Simulation summary

## RbNbOI₄ (C2, monoclinic)
HSE06 with spin-orbit coupling results
difference between the direct and fundamental band gaps (HSE06+SOC): 0.00 eV
spin–orbit lowering of the HSE06 gap E_g: 0.16 eV

## AcSbTe₂ (Amm2, orthorhombic)
DFT-r2SCAN results
solar absorptivity of a planar surface: 42 %
localized surface plasmon resonance quality factor −ε_1/ε_2 at 633 nm: 1.37
optical reflectance for 633 nm light: 64 %
visible light transmittance of a film 10 nm thick: 74 %

## KNaSn₂O₃ (P1, triclinic)
DFT-PBEsol results
formation energy from the elements: -1.4 eV per atom

## delafossite LaCuO₂
DFT-HSE06 results
remark: without LO-TO splitting
highest phonon wavenumber at q = 0 (without LO–TO splitting): 642 cm-1
experiment: highest zone-centre phonon 652 cm⁻¹ (3-layer polytype, powder, Raman)

## CaCd₂Ge₂ (I4/mmm, tetragonal)
r2SCAN+rVV10 results
density: 6.05 g/cc
energy of cohesion: 2.89 eV per atom
density of states at the Fermi energy: 0.374 per eV per atom

## Ba₂MgF₆ (I4/mmm, tetragonal)
r2SCAN+rVV10 results
mean atomic volume: 15 Å³ per atom

## WRe2B (Cmcm)
DFT-PBEsol results
ξ_clean: 514 nm
twice the first moment of the Eliashberg function α²F(ω): 298 meV²
λ_L (clean limit): 55 nm
ω_ln: 18.9 meV

## stannite-type CuMn₂InSe₄
DFT-r2SCAN results
theoretical minimum direct band gap: 1.18 eV

## Rb6HgTe4 (P63mc)
DFT-HSE06 results
theoretical minimum direct band gap: 1.95 eV
theoretical E_g^SOC: 1.77 eV

## Ca₃Pd₄In₄ (I-43m, cubic)
DFT-r2SCAN results
density: 6.27 g/cc
ΔE vs. competing phases: 111 meV/atom
energy of cohesion: 3.56 eV per atom
density of states at the Fermi energy: 0.29 per eV per atom

## KNaLuF₅ (C2/m, monoclinic)
r2SCAN+rVV10 results
remark: without LO-TO splitting
highest phonon wavenumber at q = 0 (without LO–TO splitting): 489 cm-1

## WSi₂P₄ (R3m, rhombohedral)
r2SCAN+rVV10 results
formation energy from the elements: -0.3 eV per atom

## CuScS₂ (P3m1, trigonal)
r2SCAN+rVV10 results
mean atomic volume: 18 Å³ per atom
experiment: volume 18.40 Å³/atom (diffraction)

## Sr₂AlNbO₆ (strontium aluminum niobate) (Fm-3m, cubic)
r2SCAN with independent particles and HSE06's gap results
ion-clamped dielectric constant within the independent-particle approximation (IPA): 4.16
Abbe no.: 30.2
polarization-dependent absorption edge shift: 0.00 eV
optical absorption coefficient α at 589 nm: 0.00 per μm

## LaNiH₃ (Cmcm, orthorhombic)
DFT-r2SCAN results
net spin moment: 0.2 μB/atom

## CaThAs₂ (R-3m, rhombohedral)
r2SCAN+rVV10 results
maximum eigenvalue of the hole effective-mass tensor: 0.76 m0
splitting between the top two valence bands at the VBM: 0.00 eV
minimum CB to CB+1 separation ΔE_min around the CBM: 1.80 eV
minimum splitting between the top two valence bands near the VBM: 0.00 eV
averaged effective mass of the heavier carrier type (electron or hole): 0.62 m0
contrast in directionality between electrons and holes: 1.3

## ZrSiAs (P4/nmm)
phonons alone in PBEsol, at 300 K results
electron mean free path at room temperature: 9.5 nm

## AgSnP₂Se₆ (C2, monoclinic)
r2SCAN+rVV10 results
density: 5.00 g/cc
ΔE vs. competing phases: 17 meV/atom
energy of cohesion: 3.20 eV per atom
density of states at the Fermi energy: 0.38 per eV per atom

## Sr₆CaH₁₂Br₂ (P-6, hexagonal)
DFT-PBEsol results
net spin moment: 0.0 μB/atom

## SrAl₂P₂ (P6₃/mmc, hexagonal)
r2SCAN+rVV10 results
mean atomic volume: 23 Å³ per atom

## NaTlO (Pnma, orthorhombic)
r2SCAN+rVV10 results
mean atomic volume: 19 Å³ per atom

## ZrP (Fm-3m)
DFT-r2SCAN results
solar absorptivity of a planar surface: 40 %
localized surface plasmon resonance quality factor −ε_1/ε_2 at 633 nm: 0.07
optical reflectance for 633 nm light: 38 %
ΔR between polarizations at 633 nm: 0 points
ω_p,mid/ω_p,max (principal values): 1

## WFeGe (F-43m, cubic)
DFT-r2SCAN results
formation energy from the elements: 0.0 eV per atom

## NaPd₃Si₂ (Imma, orthorhombic)
DFT-PBEsol results
G-modulus: 54 GPa
elastic modulus: 141 GPa

## HfSn₂SeS₅ (P3m1, trigonal)
an optimally tuned hybrid (PBE-based, with a spin-orbit correction) results
theoretical band gap indirectness (E_dir − E_g) from the optimally tuned hybrid: 0.84 eV

## Cs₂HfTe₃ (Cmcm, orthorhombic)
r2SCAN+rVV10 results
theoretical minimum direct band gap: 2.21 eV

## XeO₂F₂ (Cmcm, orthorhombic)
r2SCAN+rVV10 results
theoretical band gap: 3.4 eV

## ZrSb₂ (zirconium diantimonide) (P4/nmm, tetragonal)
DFT-PBEsol results
net spin moment: 0.0 μB/atom

## Sr₂Cu₂Cl (P-6m2, hexagonal)
DFT-r2SCAN results
density: 4.32 g/cc
ΔE vs. competing phases: 21 meV/atom
energy of cohesion: 3.42 eV per atom
density of states at the Fermi energy: 0.43 per eV per atom

## BaGa2H2 (P-3m1)
r2SCAN+D3 results
density: 5.40 g/cc
ΔE vs. competing phases: -94 meV/atom
density of states at the Fermi energy: 0.04 per eV per atom

## Ba₂UO₂Br₂F₄ (C2/m, monoclinic)
an independent-particle absorption spectrum (r2SCAN, shifted to HSE06's gap) results
remark: by direct transitions alone, 1.36 eV above the indirect gap
photon energy at which the absorption coefficient reaches 1 μm⁻¹: 3.35 eV

## K2HfO3 (Cmc21)
r2SCAN+rVV10 results
mean atomic volume: 17 Å³ per atom